First-principles data

DFT-PBEsol predicts that a neutral Se-on-Mo antisite in TaMoSe4 (P-6m2) (24-atom cell, from the pure elements) (remark: doubtful: it includes the strain energy of another functional's geometry) has a ΔE$_f$ of 4.47 eV.

HSE06@PBE gives the (010) surface of MgCd2HgSe4 (Cm) (6.4 Å film) a conduction band minimum below the vacuum level of 3.89 eV.

DFT (LDA) predicts that a two-dimensional crystal of CdI2-type TiTe$_2$ (3 layers) has a mean density of states in a window of roughly ±0.2 eV centred on E$_F$ of 0.472 states/eV per atom.

DFT-PBEsol gives the (100) surface of ZrCuSn2 (P4/nmm) (8.3 Å film) a vacuum work function of 4.31 eV.

DFT (LDA) gives a two-dimensional crystal of germanane (GeH) (P$\bar{3}$m1, #164) (1 layer) an electron effective mass m* of 0.06 m₀.

DFT (LDA) predicts that monoclinic Pb$_2$K$_3$CsO$_6$ (Pm, #6) has an electron effective mass m* of 0.42 m₀.

RPBE gives the (100) surface of ZrCuSiAs (P4/nmm) (7.3 Å film) a mean density of states in a window of roughly ±0.2 eV centred on E$_F$ of 0.523 states/eV per atom.

DFT-PBE predicts that the (100) surface of costibite CoSbS (Pmn21) (8.9 Å film) has a vacuum work function of 4.76 eV.

DFT-r2SCAN gives Cd3S2Te (I-4m2) a calculated bandgap energy of 0.99 eV.

PET-OMat-S+D3(BJ) (machine-learned potential) predicts that monoclinic Bi$_2$Sb$_2$SeTe$_5$ (Pm, #6) has an incompressibility of 37 GPa.

HSE03 predicts that the (100) surface of tetragonal In$_3$AsSb$_2$ (I$\bar{4}$m2, #119) (9.2 Å film) has a conduction band minimum below the vacuum level of 3.91 eV.

DFT-r2SCAN gives In2AlP2Sb (Imm2) an a of 4.203 angstrom, a b of 4.251 angstrom and a c-axis length of 17.97 angstrom.

DFT-PBEsol predicts that the (100) surface of monoclinic AlGaO$_3$ (11.7 Å film) has an ionisation energy of 6.83 eV.

DFT-PBE gives a neutral C vacancy (next to 3 Nb and 3 Ti) in TiNb3Al2C2 (P3m1) (32-atom cell) a mean density of states in a window of roughly ±0.4 eV centred on E$_F$ of 0.479 states/eV per atom.

DFT (LDA) predicts that the (11-20) surface of Li3Sb (P63/mmc) (11.4 Å film) has a calculated bandgap energy of 0.67 eV. Experimentally, Li3Sb (hexagonal, P63/mmc) has a band gap of 1.0 eV (n-type photocathode).

DFT-PBE predicts that the (11-20) surface of SiGe (P-3m1) (4.0 Å film, hydrogen-capped) has a calculated minimum direct energy gap of 2.868 eV.

PBE+rVV10L gives a two-dimensional crystal of monoclinic HfSSe (P2$_1$/m, #11) (3 layers) a conduction band minimum below the vacuum level of 5.09 eV.

rSCAN gives the (100) surface of Hg2MgSeTe2 (I-4m2) (9.2 Å film) (remark: doubtful: it includes the strain energy of another functional's geometry) a surface energy per unit area of 0.21 J m⁻².

PET-OMat-S (machine-learned potential) gives monoclinic Ge$_2$Bi$_2$SeTe$_4$ (Cm, #8) an atomic volume of 33.5 Å³ per atom.

DFT-PBE predicts that tetragonal Fe$_2$As has an E$_{form}$ of -0.05 eV per atom.

DFT-PBEsol predicts that hexagonal SnPt$_2$Gd (P6$_3$/mmc, #194) has an a of 4.529 angstrom and a c-axis length of 9.002 angstrom. Experiment gives it a = 4.532, c = 9.065 Å (X-ray diffraction).

DFT-PBEsol predicts that monoclinic TaInO$_4$ has a density ρ of 8.250 g/cm^3, a nearest-neighbor distance averaged over all atoms of 1.963 angstrom, an a of 4.837 angstrom, a b of 5.802 angstrom, a c-axis length of 5.161 angstrom and a conventional unit cell angle β of 91.27 degrees. In experiments on it, a = 4.826, b = 5.775, c = 5.155 Å (wolframite, powder XRD, on the paper's own axes).

DFT-PBE gives a neutral C interstitial in FeCoNi (I4mm) (27-atom cell) a largest atomic shift in the host crystal of 0.117 angstrom.

DFT-r2SCAN gives monoclinic In$_2$Sc$_3$N$_5$ (C2/m, #12) (remark: doubtful: it includes the strain energy of another functional's geometry) an E$_{form}$ of -1.27 eV per atom.

LAK predicts that a neutral Si-on-Pd antisite in MnP-type PdSi (Pnma) (32-atom cell, Si-rich) (remark: doubtful: it includes the strain energy of another functional's geometry) has a ΔE$_f$ of 2.31 eV.

PBEsol+D3 gives rhombohedral Ga$_5$P$_2$As$_3$ (R3m, #160) (remark: doubtful: it includes the strain energy of another functional's geometry) an E$_{form}$ of -0.35 eV per atom.

DFT (LDA) predicts that a thin (100)-oriented layer of VO$_2$ (about 11 Å thick, with S for the outermost O) has a nearest-neighbor distance averaged over all atoms of 1.884 angstrom, a vertical height h between the lowest and highest atoms of 12.12 angstrom and a nearest-neighbour separation between a substitutional atom and the host film of 2.235 angstrom.

DFT-PBEsol gives neutral aluminum on the tellurium site in orthorhombic AlAgSeTe (I2$_1$2$_1$2$_1$, #24) (32-atom cell, from the pure elements) a ΔE$_f$ of 2.93 eV.

DFT-r2SCAN predicts that neutral iron on the nickel site in orthorhombic NiFe$_7$ (Cmmm, #65) (32-atom cell) has a mean density of states in a window of roughly ±0.4 eV centred on E$_F$ of 0.531 states/eV per atom, a degree of spin polarisation around E$_F$ of -40.98 %, a total spin moment m$_s$ of the cell of 78.25 μB and a highest spin moment of any atom of 2.828 μB.

DFT-PBEsol predicts that tetragonal SnSi$_2$ (I$\bar{4}$m2, #119) has an atomic volume of 24.4 Å³ per atom.

DFT-r2SCAN predicts that monoclinic Al$_3$ScO$_6$ (Cm, #8) has an a of 10.80 angstrom, a b of 2.926 angstrom, a c-axis length of 6.338 angstrom, a density ρ of 3.822 g/cm^3, a nearest-neighbor distance averaged over all atoms of 1.862 angstrom and a conventional unit cell angle β of 105.8 degrees.

RPBE gives the (110) surface of tetragonal Zr$_2$CN (P4/mmm, #123) (9.3 Å film) a mean density of states in a window of roughly ±0.2 eV centred on E$_F$ of 0.205 states/eV per atom.